Computed values

boron nitride (F-43m, No. 216); GFN1-xTB (tight binding); volume 5.9 Å3/atom; vs lab value: volume = 5.91 Å³/atom (diffraction)
cesium vanadium bromide CsVBr6 (C2/m, No. 12); PET-OMat-S (machine-learned potential); volume 38.7 Å3/atom
BSi2As (I-42d, No. 122), +1% isotropic strain within the (100) plane; SOGGA; volume 16.2 Å3/atom
sodium yttrium scandium sulfide Na2YScS4 (P2/m, No. 10); DFT (PBEsol); volume 20.9 Å3/atom
Ba2Te2SeS (P1, No. 1); optB88-vdW; volume 37.1 Å3/atom
K4Cu4SeS3 (Imm2), +1.2% biaxial strain in the (010) plane; PET-OMAD-S+D3(BJ) (machine-learned potential); volume 20.6 Å3/atom
calcium carbodiimide (R-3m, No. 166); DFT (PBEsol); volume 14.3 Å3/atom; vs lab value: volume = 14.54 Å³/atom (diffraction)
InAl4As3Bi2 (Imm2, No. 44); DFT (PBEsol); volume 27.3 Å3/atom
TiTa2V3N6 (P3m1); OFR2; volume 9.5 Å3/atom
scandium platinum arsenide ScPtAs (F-43m, No. 216); WC; volume 19.0 Å3/atom
GeTiO4 (Cc, No. 9); hybrid DFT (HSE06); volume 21.4 Å3/atom
Mn2CdSi (P4/mmm); PET-OMat-S (machine-learned potential); volume 14.0 Å3/atom
Cd2Hg3Zn3Se8 (P3m1); r2SCAN+rVV10; volume 26.3 Å3/atom
CsGaTe2 (C2); PET-OMAD-S (machine-learned potential); volume 44.9 Å3/atom; vs lab value: CsGaTe2 (C2/c): volume = 38.40 Å³/atom (diffraction)
InAl2PAs2 (I-4m2), -1% uniaxial strain along [110]; DFT-LDA; volume 23.0 Å3/atom
intermetallic Ni2Al3 (P63/mmc, No. 194); rMS-RPBEl; volume 14.7 Å3/atom
intermetallic ZnPtPd2 (P4/mmm, No. 123); DFT-LDA; volume 14.0 Å3/atom
intermetallic SrAuAg (P-6m2, No. 187); optB88-vdW; volume 26.3 Å3/atom
MgGeSe3 (R-3, No. 148); DFT (PBEsol); volume 22.2 Å3/atom
B2NP (P-4m2), at 4 GPa; TPSSh; volume 8.6 Å3/atom
intermetallic Hf3Zr2TiSn2 (Fmmm, No. 69); DFT-LDA; volume 20.0 Å3/atom
trihafnium tetranitride (C2/m, No. 12); DFT (PBEsol); volume 12.8 Å3/atom; vs lab value: Hf3N4 (I-43d): volume = 10.75 Å³/atom (diffraction)
NbWV4 (F-43m); MACE-MPA-0 (machine-learned potential); volume 14.8 Å3/atom
anatase TiO2 (I41/amd), +0.8% biaxial strain in the (001) plane; GFN1-xTB (tight binding); volume 10.2 Å3/atom; vs lab value: unstrained TiO2 (I41/amd): volume = 11.37 Å³/atom (298 K, diffraction)